Computed values

According to HSE06, Hg1 O3 Sr2 in R-3m (on the lattice of Ba2HgO3) has a calculated smallest direct gap of 3.363 eV.
At the HSE06 level, ordered PbSe0.5S0.25Te0.25 in Pm shows a calculated smallest direct gap of 1.427 eV.
At the HSE06 level, Hf1 S1 Se1 in Pnma shows a calculated smallest direct gap of 1.624 eV.
According to HSE06, Cs2KInCl6 in R-3 has a calculated smallest direct gap of 5.117 eV.
According to GFN1-xTB (tight binding), BN in F-43m (+1% biaxial strain in the (111) plane) has a calculated smallest direct gap of 9.594 eV. When BN (hexagonal (layered), P63/mmc) is measured, the smallest direct gap is 6.42 eV (film, 300 K, photocurrent excitation spectroscopy).
At the MN12-SX level, KBe2BO3F2 in R32 (-2.25% biaxial strain in the (10-10) plane, other dimensions held) shows a calculated smallest direct gap of 7.883 eV. Experimentally, unstrained KBe2BO3F2 (R32) has an optical gap of 8.43 eV (UV absorption edge).
At the HSE06 level, argutite (germanium oxide) shows a calculated smallest direct gap of 3.736 eV. Measurements on it find a band gap of 4.68 eV (rutile, 10 K, optical absorption).
According to vdW-DF2, Hf1 Mn1 O3 in R-3 has a calculated smallest direct gap of 2.417 eV.
According to evGW0@r2SCAN, Al6 As5 P1 in P-4m2 has a calculated smallest direct gap of 2.076 eV.
According to DD-PBE0, iodine(I) bromide (IBr) in P21/c has a calculated smallest direct gap of 2.074 eV.
At the DD-RSH-CAM level, Ag1 F2 K1 in P63/mmc shows a calculated smallest direct gap of 7.426 eV.
At the DD-RSH-CAM level, caesium potassium antimonide (CsK2Sb) in Fm-3m (-3% biaxial strain in the (001) plane) shows a calculated smallest direct gap of 1.724 eV. When CsK2Sb (cubic, AlCu2Mn type, Fm-3m) is measured, the band gap is 1.0 eV (p-type).